Calculated properties

compound & space group & system & lab value & method & remark & result \\
\hline
SrAgSi3 & I4mm & - & - & DFT-r2SCAN & - & ρ_ab (phonon-limited, 300 K) 18.40 μΩ·cm; ρ_ph(300 K) along c 94.70 μΩ·cm; electron-phonon interaction constant lambda 0.585; average distance an electron travels between collisions at 300 K 7.886 nm \\
InMo₄C₂As & P6̄m2, hexagonal & - & - & DFT-r2SCAN & doubtful & ρ_ab (phonon-limited, 300 K) 53.97 μΩ·cm; ρ_ph(300 K) along c 221.0 μΩ·cm; electron-phonon interaction constant lambda 1.213; average distance an electron travels between collisions at 300 K 1.639 nm \\
indium(II) sulfide & R3̄m, rhombohedral & - & InS (Pnnm): volume = 23.29 Å³/atom (diffraction) & SevenNet-0+D3(BJ) (machine-learned potential) & - & cell volume per atom 26.3 Å^3/atom \\
half-Heusler IrHfSb & - & - & - & DFT-HSE06 & - & lowest Γ-point phonon frequency excluding acoustic modes (imaginary reported as negative) 166.7 cm⁻¹ \\
InLi₂Cl₃ & P4̄m2, tetragonal & pressurized to 4 GPa & - & DFT (LDA) & - & calculated minimum direct energy gap 3.099 eV \\
KPN₂ & Fd3̄m, cubic & - & - & PBEsol+D3(BJ) & doubtful: it includes the strain energy of another functional's geometry & formation enthalpy -0.70 eV/atom \\
alpha-O & C2/m & - & - & BLYP+D3 & - & highest spin magnetic moment among all atomic sites 1.000 Bohr magnetons \\
ordered ZnS₀.₂₅Se₀.₇₅ & P4̄m2, tetragonal & - & - & DFT-PBEsol & - & formation enthalpy -0.70 eV/atom \\